Computed values

ordered CdS0.25Se0.5Te0.25 (P-4m2) (at 6 GPa) was studied in DFT-HSE06, where its computed lowest direct bandgap equals 1.598 eV.
Within HISS, MgPd3O6 (Cmmm) is found to have a computed lowest direct bandgap of 1.864 eV.
Within rev-vdW-DF2, 2H-PbI2 is found to have a computed lowest direct bandgap of 2.120 eV. In the lab, it shows a band gap of 2.5 eV (earlier measurements by other methods).
Within B3LYP, RuYNaH6 (F-43m) (-0.8% biaxial strain in the (111) plane) is found to have a computed lowest direct bandgap of 4.419 eV.
MgSrGe (Pnma) was studied in DFT-HSE06, where its computed lowest direct bandgap equals 0.440 eV.
Al4Ga3P7 (I-4m2) (on the lattice of Ga3Al4As7) was studied in DFT-HSE06, where its computed lowest direct bandgap equals 2.353 eV.
Within DD-RSH-CAM, YNaK2I6 (R3) is found to have a computed lowest direct bandgap of 5.940 eV.
Cu2AgFrSe2 (C2/m) was studied in DD-PBE0, where its computed lowest direct bandgap equals 3.134 eV.
ZrBi2SrO6 (R3) (at 6 GPa) was studied in HSE12s, where its computed lowest direct bandgap equals 4.282 eV.
MoBa3O6 (C2/m) was studied in DFT-HSE06, where its computed lowest direct bandgap equals 3.783 eV, its hole effective mass mh* harmonically averaged over directions equals 1.752 m_0, its modulus of rigidity (Hill average) equals 22.29 GPa, its E_Hill equals 62.16 GPa, its isotropic Poisson ratio (VRH) equals 0.394 and its speed of sound (longitudinal, polycrystalline) equals 4.615 km s⁻¹.
Ga2InLuN4 (I-4) was studied in r2SCAN+D3(BJ)-ATM, where its computed lowest direct bandgap equals 2.046 eV.
Within DFT-HSE06, K3HCl2 (P-3m1) (+1.5% uniaxial strain along [11-20]) is found to have a computed lowest direct bandgap of 5.266 eV.
ordered Cd0.5Zn0.5S0.5Se0.5 (Pmm2) was studied in PBE0, where its computed lowest direct bandgap equals 2.654 eV. When Cd0.5Zn0.5S0.5Se0.5 (wurtzite, P63mc) is measured, the band gap is 2.43 eV (film, 300 K, optical transmission).
Within TASK, In2LaCsBr6 (R3) is found to have a computed lowest direct bandgap of 3.649 eV.
CaKAs (P4/nmm) was studied in MS2, where its computed lowest direct bandgap equals 2.028 eV.
Within evGW@r2SCAN, ordered Mg0.25Zn0.75O (I-42m) (+1% uniaxial strain along [100], other dimensions held) is found to have a computed lowest direct bandgap of 4.101 eV. Measurements on Mg0.25Zn0.75O (alloy, P63mc) find a band gap of 3.83 eV (film, optical absorption).